DFT results

- Cd3Hg3Zn2Se8 (Cmm2), +0.8% biaxial strain in the (001) plane: GGA-PBEsol (remark: without LO-TO splitting) highest phonon wavenumber at q = 0 (without LO–TO splitting) 207 cm⁻¹
- galena (lead monosulfide), at 1.5 GPa: rSCAN (remark: without LO-TO splitting) highest phonon wavenumber at q = 0 (without LO–TO splitting) 84 cm⁻¹; vs observed: PbS (Fm-3m) at ambient pressure: highest zone-centre phonon 65 cm⁻¹ (at 300 K)
- TlGa2As3 (#119): LDA (remark: without LO-TO splitting) highest phonon wavenumber at q = 0 (without LO–TO splitting) 256 cm⁻¹
- YScN2 (P4/mmm), +5.4% shear strain between [001] and [110]: GGA-PBE (remark: without LO-TO splitting) highest phonon wavenumber at q = 0 (without LO–TO splitting) 513 cm⁻¹
- magnesium metavanadate (#12), at 8 GPa: GGA-PBEsol (remark: without LO-TO splitting) highest phonon wavenumber at q = 0 (without LO–TO splitting) 935 cm⁻¹; vs observed: MgV2O6 (C2/m) at ambient pressure: highest zone-centre phonon 925 cm⁻¹ (powder, Raman)
- HfTi2SiO8 (Pmm2), on the lattice of HfTi2GeO8: GGA-PBEsol (remark: without LO-TO splitting) highest phonon wavenumber at q = 0 (without LO–TO splitting) 799 cm⁻¹
- CsNaMgSe2 (#115): LDA (remark: without LO-TO splitting) highest phonon wavenumber at q = 0 (without LO–TO splitting) 263 cm⁻¹
- VS2, sheet: r²SCAN (remark: without LO-TO splitting) highest phonon wavenumber at q = 0 (without LO–TO splitting) 443 cm⁻¹
- HgTi3 (Pm-3m): PET-OMAD-S (machine-learned potential) (remark: without LO-TO splitting) highest phonon wavenumber at q = 0 (without LO–TO splitting) 245 cm⁻¹
- BaMnPd2 (#123): SevenNet-l3i5 (machine-learned potential) (remark: without LO-TO splitting) highest phonon wavenumber at q = 0 (without LO–TO splitting) 178 cm⁻¹
- HfO2 (Pca21): LDA (remark: without LO-TO splitting) highest phonon wavenumber at q = 0 (without LO–TO splitting) 752 cm⁻¹; vs observed: HfO2 (P21/c): highest zone-centre phonon 773 cm⁻¹ (Raman scattering)
- HgZnSeTe (#25): PBE+D3 (remark: without LO-TO splitting) highest phonon wavenumber at q = 0 (without LO–TO splitting) 184 cm⁻¹
- Ga2AlP2As (#156): GGA-PBE (remark: without LO-TO splitting) highest phonon wavenumber at q = 0 (without LO–TO splitting) 423 cm⁻¹
- CuSn (P63/mmc), on the lattice of AuSn: r²SCAN (remark: without LO-TO splitting) highest phonon wavenumber at q = 0 (without LO–TO splitting) 116 cm⁻¹
- Li7AgO4 (P-43m): GGA-PBE (remark: without LO-TO splitting) highest phonon wavenumber at q = 0 (without LO–TO splitting) 612 cm⁻¹
- hexagonal close-packed elemental ruthenium, +0.75% (0001) biaxial strain: GFN1-xTB (tight binding) (remark: without LO-TO splitting) highest phonon wavenumber at q = 0 (without LO–TO splitting) 198 cm⁻¹